{"formula": "mercurous sulphate (Hg2SO4)", "sg": "P2/c", "case": "(001)-plane biaxial strain: -1%", "xc": "r2SCAN+D3(BJ)", "longest center-to-vertex distance in the O coordination polyhedron [Å]": 1.508, "strain along the (001) plane normal [%]": 1.271}
{"formula": "ScLuO3", "sg": "R-3c", "xc": "PBEsol", "remark": "doubtful", "calculated smallest valence-to-conduction band gap at the same k-point [eV]": 3.460}
{"formula": "VSnSe4", "case": "2D sheet, uniaxially strained in-plane by +1%, normal to a shortest lattice vector", "xc": "PBEsol", "remark": "doubtful", "spin polarization ratio near the Fermi energy [%]": 31.69, "largest on-site spin moment [μB]": 0.621}
{"formula": "AlB3N3As", "sg": "P3m1", "xc": "r2SCAN+D3(BJ)", "density of states within about 0.2 eV of the Fermi energy [states/eV per atom]": 0.197}
{"formula": "cristobalite-type germanium oxide", "sg": "P41212", "xc": "PET-OMat-S (machine-learned potential)", "lowest optical phonon frequency at Γ (imaginary shown as negative) [1/cm]": 57.01}
{"formula": "ordered In0.25Ga0.25Al0.5As0.25P0.5Sb0.25", "sg": "Pm", "xc": "PBEsol", "remark": "doubtful: the gap is so narrow that the bands may be inverted", "harmonic average of the effective mass of holes over crystal directions [m_e]": 0.159}
{"formula": "vacancy-ordered double perovskite caesium hexachloroplatinate", "sg": "Fm-3m", "case": "[111] axis strained by +1%, remaining dimensions unchanged", "xc": "WC", "conduction-band effective mass [m_e]": 0.90}
{"formula": "ordered AlP0.5As0.25Sb0.25", "sg": "Pmm2", "case": "(010)-plane biaxial strain: -1%", "xc": "PBEsol", "conduction-band effective mass [m_e]": 0.26}
{"formula": "NiMnSb", "sg": "I-4m2", "case": "on the lattice of CuMnSb", "xc": "PBEsol", "magnetic moment per atom [μB per atom]": 0.00, "lab value": "unstrained NiMnSb (F-43m): saturation moment per atom 1.283 μB"}
{"formula": "In2O3", "sg": "Pbcn", "xc": "PBEsol", "relative total energy (Ia-3 phase taken as zero) [meV atom⁻¹]": 38.93}
{"formula": "VCo2NiSi8", "sg": "P4/mmm", "case": "at 4 GPa", "xc": "GFN1-xTB (tight binding)", "atomic volume [Å^3/atom]": 14.3}
{"formula": "WO3", "sg": "Pm-3m", "case": "-4.5% uniaxial strain along [001]", "xc": "vdW-DF-cx", "calculated smallest valence-to-conduction band gap at the same k-point [eV]": 1.495, "lab value": "unstrained WO3 (P21/c): smallest direct gap 3.5 eV (direct optical gap, photoelectrochemical)"}